compound	space group	system	functional	remark	result	experimental value
mackinawite (iron(II) sulfide)	-	-	rVV10	-	elastic constant C13 21.90 GPa; elastic constant C33 40.77 GPa; elastic constant C44 10.32 GPa; Poisson's ratio (Hill average) 0.272	-
Ni3Cs2P2I2	Fmm2	(100)-plane biaxial strain: +1%	DFT-PBEsol	-	longest distance from Cs to its first shell of neighbours 3.962 Å; strain normal to the (100) plane -0.696 %	-
AuCrO2	R-3m	pressure: 10 GPa	DFT-PBE	-	magnetic moment 0.75 μB/atom	-
Cd2PbTe3	Imm2	-	SevenNet-l3i5 (machine-learned potential)	-	volume 40.2 Å³/atom	-
WCrN2	P63/mmc	-	DFT-r2SCAN	doubtful: it includes the strain energy of another functional's geometry	formation energy -0.45 eV/atom	-
1T-tin diselenide	-	-	optB88-vdW	without LO-TO splitting	highest zone-center phonon 223 cm-1	-
LuIn3	Pm-3m	-	PBE+D3(BJ)	-	mean Fermi velocity 7.905 10⁵ m/s	-
Pb3Ge5	Cm	-	PET-MAD-S 1.6 (machine-learned potential)	-	volume 29.8 Å³/atom	-
InGa5As5Sb	P3m1	-	r2SCAN+D3(BJ)	-	calculated band gap 0.00 eV	-
ordered WSe1.5Te0.5	P3m1	-	PET-OMat-S (machine-learned potential)	doubtful: it includes the strain energy of another functional's geometry	formation energy -0.40 eV/atom	-
ordered Hf0.5Zr0.5N	P4/mmm	(100)-plane biaxial strain: +1%	DFT-PBEsol	-	volume 11.7 Å³/atom	-
ordered GeS0.25Se0.75	Cm	-	HSE06@PBE	-	calculated band gap 1.43 eV	GeS0.25Se0.75 (alloy, Pnma): band gap 1.27 eV (nanostructure, diffuse reflectance)
AgAsO2	C2	[001] axis strained uniaxially by +0.5%	HSE06@PBE	-	calculated band gap 3.56 eV	-
Co2Sc3Si3	Cmcm	pressure: 2.5 GPa	DFT-PBEsol	-	density of states within about 0.4 eV of the Fermi level 0.668 states/eV per atom	-
HfSc2SrO6	Imm2	-	CHGNet 0.3.0 (machine-learned potential)	-	volume 13.0 Å³/atom	-
Al4Cu2NiPt	Pmm2	-	PET-OMat-S (machine-learned potential)	-	formation energy -0.50 eV/atom	-